Simulation summary

r²SCAN+rVV10 predicts that the (10-17) surface of CsYS2 [R-3m] has a surface energy γ of 0.5 J m⁻².
r²SCAN+rVV10 gives a (010)-oriented surface of CdZn₂Sn₃N₆ [Pc] a valence band maximum below the vacuum level of 5.1 eV.
DFT-r2SCAN gives the V_N⁰ defect in MgScHfN₃ [C2/m] (N-rich) a defect formation enthalpy ΔH_f of 3.6 eV.
B3LYP predicts that SrCd11Zn11BeO24 [P1] has a density of 5.92 g/cm3.
DFT-HSE06 gives MgPH [P2₁/m] a calculated smallest direct band-gap energy E_g,dir of 3.10 eV, a density of 1.79 g/cm3 and an E_compound − E_competing phases of 29 meV/atom.
r²SCAN+rVV10 predicts that Ca₄SnAs₄ [P2₁] has a net magnetization of 0.0 μB per atom.
DFT-HSE06 gives Cr₁₁V₄O₂₄ [R3] a ΔE_f of -2.4 eV atom⁻¹.
r²SCAN+rVV10 predicts that 4Hc-TaSe2 [P63mc] has a cell volume per atom of 22 A^3/atom. When it is measured, the volume is 21.75 Å³/atom (diffraction).